We ran PET-MAD-S 1.6 (machine-learned potential) on rutile (TiO2) ((100) biaxial strain, ε = -3%) (remark: without LO-TO splitting) and found that its highest optical phonon frequency at Γ is 806 cm-1. Experimentally, unstrained TiO2 (rutile, P42/mnm) has a highest zone-centre phonon of 24.78 THz, or 826.6 cm⁻¹ (B2g mode, Raman scattering). We ran DFT (PBE) on D03 Fe3Si (at a pressure of 10 GPa) and found that its net spin moment is 1.19 Bohr magnetons per atom. In the lab, Fe3Si (D0_3, Fm-3m) at ambient pressure shows a saturation moment per atom of 1.15 μB (polycrystal, 300 K, MPMS magnetometry). When Sr2CrVO6 (space group P4/mmm) is calculated with PET-OMat-S (machine-learned potential) (remark: not the ground state), the bulk modulus is 143 GPa. When CdHgSSe (space group P3m1) (-2% biaxial strain in the (0001) plane) is calculated with PET-OMAD-S (machine-learned potential), the wavenumber of the lowest-lying optical phonon at the Brillouin zone centre (negative if imaginary) is 23.61 cm-1. We ran DFT (PBE) on a 2D sheet of WSSe and found that its mean 2D Young's modulus is 102.7 N/m. We ran DFT (PBE) on spinel Co3O4 (under biaxial strain of -4.5% in the (001) plane, other dimensions fixed) and found that its largest on-site spin moment is 2.167 μB and its mean in-plane stress σ_∥ (positive = tensile) is -25.53 GPa. In experiments on unstrained Co3O4 (spinel, Fd-3m), the ordered moment is 3.26 μB (powder, for Co, 4.2 K, neutron diffraction). When CrSe2 (space group P-3m1) is calculated with r2SCAN meta-GGA, the computed band gap is 0.00 eV. When CrSe2 (1H (trigonal prismatic) monolayer, P63/mmc) is measured, the band gap is 0.75 eV (monolayer, film, nanostructure, scanning tunneling spectroscopy). When Fe8Co7Ni (space group P4/mmm) ((001) biaxial strain, ε = -2%) is calculated with EAM (force field), the E_strain is 3.219 meV atom⁻¹ and the mean in-plane stress σ_∥ (positive = tensile) is -2.198 GPa. We ran optB88-vdW on Pt4S3Se5 (space group P3m1) and found that its ΔE_f is -0.43 eV per atom. We ran HSE06@PBE on Ge3Si3N8 (space group Cc) and found that its computed smallest direct gap is 4.701 eV. When Ti3Hf2C2N3 (space group Imm2) ((001) biaxial strain, ε = -1%) is calculated with LAK, the D(E) averaged from about 0.2 eV below to about 0.2 eV above E_F is 0.327 states/eV per atom. We ran B3LYP on InS (space group C2/m) and found that its computed smallest direct gap is 2.466 eV. In experiments on InS (β, orthorhombic), the smallest direct gap is 2.58 eV. We ran PBE+U on Rb2CuNiF6 (space group Fm-3m) and found that its largest on-site spin moment is 1.800 μB. We ran HSE06 hybrid DFT on SrCaVO4 (space group I4mm) and found that its computed band gap is 0.00 eV. When YHf2Ta (space group Pmm2) ((001) biaxial strain, ε = -2.4%) is calculated with AM05, the D(E) averaged from about 0.2 eV below to about 0.2 eV above E_F is 1.090 states/eV per atom. When rock-salt TiC (space group Fm-3m) (+2% uniaxial strain along [001]) is calculated with r2SCAN meta-GGA (remark: without LO-TO splitting), the highest optical phonon frequency at Γ is 515 cm-1.